Formula & Symmetry & Case & expt. & Theory & Result \\
\hline
KTlLi3I5 & Cm & - & - & MACE-MPA-0 (machine-learned potential) & shear modulus (Hill average) 3.38 GPa; Young's modulus (Hill average) 9.23 GPa; highest zone-centre vibration of the computed cell 295.7 cm⁻¹; energy of mixing from K2Li3I5 and Tl2Li3I5 in the C2/m structure 0.773 meV/atom; Poisson's ratio (Hill average) 0.363; longitudinal speed of sound in a polycrystal 1.951 km/s \\
beta′-MoO3 & P21/c & -2% biaxial strain in the (001) plane & MoO3 (orthorhombic alpha-MoO3, Pnma): smallest direct gap = 3.2 eV (nanostructure, diffuse reflectance spectroscopy) & DFT-HSE06 & theoretical smallest direct gap 2.707 eV \\